Calculated properties

antiperovskite La3SnN by r2SCAN -> compression modulus 75 GPa
cubic O12 Sr3 Ta4 (space group Im-3m), pH: 7 by a Pourbaix diagram (r2SCAN, with tabulated energies of ions and oxides) -> energy above the Pourbaix hull at pH = 7 and E = 1.23 V 0.31 eV atom⁻¹, mole fraction of constituent elements other than O and H leached or evolved as gas at 1.23 V, pH 7 29 %, Pilling–Bedworth ratio for the O-containing solids formed at pH 7 and 1.23 V 0.8
tetragonal Al2 Ge1 Te1 (space group I-42d) by strained cells' stresses (r2SCAN+rVV10) -> longitudinal modulus used as AMSET input 101 GPa
chalcopyrite ZnSnAs2 (space group I-42d) by r2SCAN+rVV10 -> largest principal value of the r2SCAN BTE lattice thermal conductivity tensor at 300 K 18.69 W/(m K), gain in phonon thermal conductivity at 300 K on removing isotope scattering (r2SCAN with a dispersion correction) 2.73 %
CuHgInTe3 (space group Cm) by r2SCAN -> shear modulus G 18 GPa, E-modulus 49 GPa
monoclinic C1 Ti1 Zr1 (space group C2/m) by r2SCAN -> ρ(300 K) for 8 nm × 8 nm wire (r2SCAN, SOC-corrected where applicable) 43.7 μΩ·cm, electron Drude lifetime τD at T = 300 K from r2SCAN, with spin–orbit correction if any 11.8 fs, phonon-limited resistivity at 77 K from the Ziman formula (r2SCAN, including any spin-orbit correction) 3.50 μΩ·cm, r2SCAN plasma energy including any spin-orbit correction 3.39 eV, temperature coefficient of the phonon-limited resistivity at 300 K 0.422 % per K, ρ_max/ρ_min over directions (r2SCAN, SOC-corrected where applicable) 2.36
NbPdSi (space group Pnma) by r2SCAN -> compression modulus 209 GPa
Pd5TlAs (space group P4/mmm) by r2SCAN -> magnetic moment per atom 0.00 μB per atom
rhombohedral Hf1 Mg1 O3 (space group R-3) by r2SCAN (remark: without LO-TO splitting) -> highest phonon wavenumber at q = 0 (without LO–TO splitting) 675 1/cm
hexagonal Sm1 Sn1 Zn1 (space group P6_3/mmc) by r2SCAN, for the best-conducting or the mean polarisation (remark: above a zero of ε1 at 0.46 eV that is too damped to count) -> energy ħω_pl of the lowest plasma resonance (highest-conductivity or mean polarisation) 13.49 eV
orthorhombic Cd1 Hg2 S1 Te2 (space group Cmc2_1), temperature: 300 by HSE06 -> c-axis κl at T = 300 K obtained by solving the BTE at the HSE06 level 1.09 W/(m K)
(111) monoclinic Ge1 Ho2 Mg1 O6 surface (space group P2_1/c) by r2SCAN (remark: 4f levels left out) -> ionisation energy 6.73 eV
(001) triclinic La2 O7 Pb4 surface (space group P-1) by r2SCAN+rVV10 -> ionisation energy 4.90 eV
CuPN2 (space group I-42d) by r2SCAN -> mean atomic volume 9.5 Å^3/atom
Sc3MoN4 (space group P2/c) by HSE06 -> calculated direct band gap 1.45 eV, density ρ 5.49 g/cc, energy relative to competing phases -11 meV atom⁻¹
tetragonal Al2 Nb3 (space group P4/mbm) by r2SCAN -> E_form -0.33 eV atom⁻¹
rhombohedral Sb1 Si1 Te3 (space group R-3) by r2SCAN+rVV10 with the gap of HSE06, with independent particles -> largest principal value of the long-wavelength refractive index n∞ 4.19, E0 (Wemple-DiDomenico model) 2.5 eV
hexagonal Sc1 Zr1 (space group P-6m2) by r2SCAN -> density ρ 4.72 g/cc, energy relative to competing phases 37 meV atom⁻¹, E_coh 4.83 eV atom⁻¹, density of states at the Fermi level 1.26 per eV per atom
rhombohedral Al1 Sb1 Te1 Zn1 (space group R3m), gap: HSE06, wavelength: 589, thickness: 500 by r2SCAN with spin-orbit coupling, by independent particles and with the shift to HSE06's gap, at long wavelengths -> n(0) (IPA, with SOC) 2.93, zero-frequency IPA birefringence including spin–orbit interaction 0.029
(210) orthorhombic O5 Pr2 Ti1 surface (space group Pnma) by r2SCAN -> E_surf 0.78 J/m²
osarsite (OsAsS) (space group P21/c), (100) surface by r2SCAN+rVV10 -> E_surf 1.79 J/m²
Hf2GaSi (space group P21/m) by phonons alone in r2SCAN, at 300 K -> electronic mean free path ℓ at T = 300 K calculated with r²SCAN 9.2 nm
monoclinic O8 S2 Si1 (space group C2/c) by r2SCAN+rVV10 -> magnetic moment per atom 0.00 μB per atom
orthorhombic Bi24 O41 P2 (space group P222) by r2SCAN -> hydrostatic charge constant (dh) 0.0 pC/N, largest shear component of the piezoelectric tensor dij 41.0 pC/N, k²_max (thickness-shear mode) 2.6 %